zinc-blende CdO was studied in DFT-r2SCAN, where its volume per atom equals 16.5 Å3/atom. Experimentally, CdO (Fm-3m) has a volume of 12.94 Å³/atom (diffraction). Within DFT (LDA), Nb3MoRu5Co3 (Pmm2) (+2% uniaxial strain along [001]) is found to have a volume per atom of 13.5 Å3/atom. Within DFT-PBE, Al2Hf3Ba3C2 (P-4m2) is found to have a volume per atom of 24.8 Å3/atom. NiTlO3 (Pnma) was studied in PBE+U, where its volume per atom equals 11.3 Å3/atom. Experimentally, NiTlO3 (P21/c) has a volume of 10.66 Å³/atom (diffraction). ScNbMo2Fe2 (Imm2) was studied in DFT-PBE, where its volume per atom equals 15.4 Å3/atom. Al3Ag (C2/m) (-0.8% biaxial strain in the (001) plane) was studied in DFT-PBEsol, where its volume per atom equals 16.1 Å3/atom. ordered Sc0.75Al0.25N (C2/m) was studied in DFT-PBEsol, where its volume per atom equals 10.5 Å3/atom. Within rev-vdW-DF2, TiMoTe4 (C2/m) (-1% uniaxial strain along [010]) is found to have a volume per atom of 25.8 Å3/atom.